Simulation summary

compound	symmetry	case	theory	remark	result	experiment
CsCl-type MgPd	Pm-3m, #221	-	r2SCAN	doubtful	mean magnitude of the group velocity on the Fermi surface 6.475 10⁵ m/s	-
ScInN2	R3m	-	vdW-DF-cx	-	lowest Γ-point phonon frequency excluding acoustic modes (imaginary reported as negative) 101.0 cm^-1	-
BaBiLi	P6₃/mmc, #194	-	LDA	-	mh* (harmonic average over directions) 0.105 m₀; polycrystalline shear modulus in the Voigt-Reuss-Hill approximation 24.82 GPa; Young's modulus E in the Hill approximation 59.50 GPa; elastic constant C11 72.08 GPa; elastic constant C12 13.77 GPa	-
AlN₃ScY	P3m1, #156	-	PBEsol	-	theoretical energy band gap 0.22 eV	-
B1 potassium bromide	-	-	r2SCAN	-	electron effective mass 0.39 m₀	electron mass 0.7 m_e (polaron mass, low temperature, cyclotron resonance)
ordered YSe₀.₂₅S₀.₇₅	Pm-3m, #221	-	PBEsol	-	longitudinal wave velocity of the polycrystalline aggregate 5.488 km s⁻¹; transverse wave speed cT in a polycrystalline solid 2.888 km s⁻¹; elastic-constant Debye temperature TD 348.4 K	-
ordered Si₀.₇₅Ge₀.₂₅O₂	Immm, #71	-	PBEsol	-	bulk modulus B 276 GPa	-
1T-niobium(IV) telluride	P-3m1, #164	-	PBEsol	-	atomic volume 25.4 Å³ per atom	NbTe2 (C2/m): volume 26.20 Å³/atom (diffraction)
AsCHfZr	P3m1, #156	-	r2SCAN	without LO-TO splitting	ω_max(Γ) 498 cm^-1	-
BaHgO2	R-3m	-1% biaxial strain in the (0001) plane	r2SCAN	-	ΔE vs. the undeformed cell 1.250 meV per atom; average in-plane stress (tensile positive) -0.663 GPa	-
ordered Sc₀.₅Ga₀.₅N	R-3m, #166	(0001)-plane biaxial strain: +1%	PBEsol	-	strain perpendicular to the (0001) plane -0.479 %	-
IrNiRu₂	P-6m2, #187	-	SCAN	-	atomic volume 12.7 Å³ per atom	-
B2 CuSc	-	-	AM05	-	atomic volume 16.4 Å³ per atom	volume 17.26 Å³/atom (diffraction)
ordered Mg₀.₂₅Zn₀.₇₅Se	P-43m, #215	-	PET-OMAD-S (machine-learned potential)	-	enthalpy of formation -0.80 eV per atom	-
B₂PSb	R3m, #160	-	PBEsol	doubtful: the gap is so narrow that the bands may be inverted	electron effective mass 0.31 m₀	-
AlAsIn₂P₂	I-4m2, #119	-	PBEsol	-	atomic volume 24.4 Å³ per atom	-
aurous bromide (AuBr)	Cmcm, #63	-	LDA	-	DOS near EF (about ±0.2 eV) 0.211 states/eV per atom; mean magnitude of the group velocity on the Fermi surface 3.720 10⁵ m/s	-
brucite H₂MgO₂	P-3m1, #164	+1.2% shear deformation between [11-20] and [1-100]	PBE0@PBE	-	theoretical minimum direct band gap 7.261 eV	-
NTaW	P4/nmm, #129	-	PET-OMAD-S (machine-learned potential)	-	elastic constant C44 151.9 GPa; polycrystalline Poisson's ratio ν (Hill average) 0.283; longitudinal wave velocity of the polycrystalline aggregate 5.608 km s⁻¹; transverse wave speed cT in a polycrystalline solid 3.084 km s⁻¹; elastic-constant Debye temperature TD 443.7 K	-
ordered InP₀.₇₅As₀.₂₅	R3m, #160	-	PET-OMAD-S (machine-learned potential)	-	enthalpy of formation -0.20 eV per atom	-
N₄NbTi₂V	Cmmm, #65	-	PBEsol	-	DOS near EF (about ±0.2 eV) 0.490 states/eV per atom; polycrystalline shear modulus in the Voigt-Reuss-Hill approximation 185.3 GPa; Young's modulus E in the Hill approximation 465.1 GPa; polycrystalline Poisson's ratio ν (Hill average) 0.255; longitudinal wave velocity of the polycrystalline aggregate 9.289 km s⁻¹; transverse wave speed cT in a polycrystalline solid 5.325 km s⁻¹	-
carbon (C)	R-3m, #166	external pressure of 4 GPa	rev-vdW-DF2	-	lattice constant a 2.457 Å; lattice parameter c 19.11 Å; calculated density 2.397 g/cm³; mean distance to the closest neighbouring atom 1.418 Å; shortest C–neighbor distance in the first coordination shell 1.418 Å; longest C–X distance (X = first-shell neighbor) 1.418 Å	C (phase not stated) at ambient pressure: density 3.52 g/cm³ (single crystal, 298 K, listed as crystal)
AuGeSc	P6₃mc, #186	(0001)-plane biaxial strain: -3%	PBEsol	-	lattice constant a 4.181 Å; lattice parameter c 6.970 Å; calculated density 9.901 g/cm³; mean distance to the closest neighbouring atom 2.605 Å; shortest Ge–neighbor distance in the first coordination shell 2.516 Å; longest Ge–X distance (X = first-shell neighbor) 3.200 Å	unstrained AuGeSc (P63mc): a = 4.308 Å (Guinier powder X-ray diffraction)
Be₂P₂Pb	P-3m1, #164	-	PBEsol+D3(BJ)	-	DOS near EF (about ±0.2 eV) 0.184 states/eV per atom	-